- Hf2Au8Zn [C2/m], neutral Au-on-Hf antisite defect, 33-atom cell, chemical potentials of the pure elements: GGA-PBEsol E_form 2.19 eV
- FePtAu4 [C2/m]: r²SCAN density of electronic states g(E) within roughly 0.4 eV on either side of the Fermi level 0.523 states/eV per atom, spin polarisation of the electronic states near the Fermi level -41.75 %, maximum spin magnetic moment on a single atom 3.324 Bohr magnetons
- FeCo3Ni8 [P-31m], (10-10) surface plane, 7.4 Å thick film: GAM workfunction 4.24 eV
- Nb4SiBi2, (100) slab, around 10 Å in thickness, indices relative to the ordered structure's axes, outermost Nb exchanged for Ti: r²SCAN workfunction 4.28 eV
- CaAs2 [Pnma], Te-for-As substitution (7-fold site), 1 out of 16: r²SCAN lattice parameter along the a axis 6.961 angstrom, unit-cell edge length b 3.844 angstrom, lattice constant c 10.60 angstrom, average distance from the dopant site to its 2 nearest neighbors 2.791 angstrom, relative change in volume per atom 2.120 %
- rock-salt InAs [Fm-3m]: r²SCAN volume per atom 22.9 Å3/atom [lab value: InAs (F-43m): volume 27.79 Å³/atom (diffraction)]
- Ba2Se3 [Cmc21], (0 1 0) surface plane, 17.6 Å thick film: HSE (remark: doubtful: it includes the strain energy of another functional's geometry) surface energy per unit area 0.29 J/m^2
- Ag3Ga2, (0001) slab, ~11 Å thick, outermost Ga replaced by Sn: HSE calculated E_gap 0.00 eV
- ZrV2Ru3 [P4/mmm], (110) surface, 4.2 Å film: r²SCAN density of electronic states g(E) within roughly 0.2 eV on either side of the Fermi level 0.811 states/eV per atom
- Sb3AsTe3 [C2/m], neutral Te vacancy (site 1 of 3), 42-atom cell, from the pure elements: r2SCAN+D3(BJ) (remark: doubtful: it includes the strain energy of another functional's geometry) E_form 1.80 eV
- MoCo2Al [P4/mmm], (1 1 0) surface plane, 9.5 Å thick film: HSE (remark: doubtful: it includes the strain energy of another functional's geometry) surface energy per unit area 3.05 J/m^2
- SrTaNO2 [I4cm], Ba-for-Sr substitution, 1 out of 8: PET-MAD-S 1.6 (machine-learned potential) substitutional energy 0.28 eV
- LaFe4Al8 [C2/m], Ga-for-Al substitution (10-fold site), 1 out of 16: HSE density of electronic states g(E) within roughly 0.4 eV on either side of the Fermi level 0.297 states/eV per atom, spin polarisation of the electronic states near the Fermi level -23.73 %, total spin magnetic moment of the cell 20.8 Bohr magnetons, maximum spin magnetic moment on a single atom 2.874 Bohr magnetons
- Nb3Ni5Sb5 [C2], neutral Ni-on-Nb antisite defect (site 2 of 2), 26-atom cell, chemical potentials of the pure elements: rev-vdW-DF2 (remark: doubtful: it includes the strain energy of another functional's geometry) E_form 2.14 eV
- Na5CuO2S [P4/mmm], Ag-for-Cu substitution, 1 out of 4: GGA-PBEsol substitutional energy 0.71 eV
- CdInPSe [R3m]: MACE-MPA-0 (machine-learned potential) elastic constant C44 15.71 GPa, Voigt-Reuss-Hill Poisson ratio ν_VRH 0.342, longitudinal sound velocity v_l (polycrystalline) 3.917 km s⁻¹, aggregate shear-wave velocity V_S 1.921 km s⁻¹, θ_D^el 211.7 K